{"formula": "Ta3ReS6Se2", "sg": "Imm2", "case": "-1.5% biaxial strain in the (010) plane", "xc": "rVV10", "mean atomic volume [A^3/atom]": 20}
{"formula": "NaIrS2", "sg": "P-3m1", "xc": "TM", "mean atomic volume [A^3/atom]": 18}
{"formula": "Hf2MnRh", "sg": "P4/mmm", "xc": "HSE12", "remark": "doubtful", "average band velocity magnitude at EF [10⁵ m/s]": 7.529}
{"formula": "COS", "sg": "R3m", "case": "at 2 GPa", "xc": "HSE06+D3", "mean atomic volume [A^3/atom]": 18}
{"formula": "Ni5BiIn9", "sg": "P31m", "xc": "r²SCAN", "theoretical VBM–CBM gap [eV]": 0.0}
{"formula": "MnPd2Sn", "sg": "Fm-3m", "xc": "HSE06", "remark": "doubtful: it includes the strain energy of another functional's geometry", "ΔEf [eV per atom]": -0.7}
{"formula": "fluorite-type SiO2", "sg": "Fm-3m", "xc": "rSCAN", "remark": "doubtful: it includes the strain energy of another functional's geometry", "ΔEf [eV per atom]": -1.6, "experiment": "SiO2 (crII): formation enthalpy -910.7 kJ/mol (298.15 K)"}
{"formula": "HfZrMo2N4", "sg": "R3m", "xc": "PET-OMat-S (machine-learned potential)", "shear modulus (VRH average) [GPa]": 63.24, "Young's modulus E in the Hill approximation [GPa]": 175.6, "single-crystal elastic constant C11 [GPa]": 338.4, "single-crystal elastic constant C12 [GPa]": 240.1, "single-crystal elastic constant C13 [GPa]": 221.1, "single-crystal elastic constant C33 [GPa]": 328.0}
{"formula": "Cr6GaGe", "sg": "Pm-3", "xc": "PBEsol", "mean atomic volume [A^3/atom]": 12}
{"formula": "rutile SnO2", "sg": "P42/mnm", "case": "+1.5% biaxial strain in the (100) plane", "xc": "WC", "mean atomic volume [A^3/atom]": 13, "experiment": "unstrained SnO2 (P42/mnm): volume 11.92 Å³/atom (diffraction)"}
{"formula": "DyCu2Pb2", "sg": "I4/mmm", "xc": "PET-OMat-S (machine-learned potential)", "ΔEf [eV per atom]": 0.0}
{"formula": "Ta6WMo", "sg": "I4/mmm", "case": "-0.5% biaxial strain in the (110) plane", "xc": "TM", "electronic DOS in a window of about ±0.2 eV centered on the Fermi energy [states/eV per atom]": 1.093}
{"formula": "Cd2As3I", "sg": "C2/c", "case": "-1% biaxial strain in the (010) plane", "xc": "r²SCAN", "longest Cd–X distance (X = first-shell neighbor) [Å]": 3.012, "strain along the (010) plane normal [%]": 0.892}
{"formula": "Ti6CrSb2", "sg": "Amm2", "xc": "PBEsol+DMFT", "maximum long-time d-shell magnetic moment in the paramagnetic phase [Bohr magnetons]": 0.229, "instantaneous d-shell moment (maximum over sites) [Bohr magnetons]": 1.976, "quasiparticle mass renormalization": 1.245}
{"formula": "Hg4ZnSe4Te", "sg": "Imm2", "xc": "HSEsol", "theoretical VBM–CBM gap [eV]": 0.0}
{"formula": "PuGa", "sg": "Cmmm", "xc": "LDA", "theoretical VBM–CBM gap [eV]": 0.0}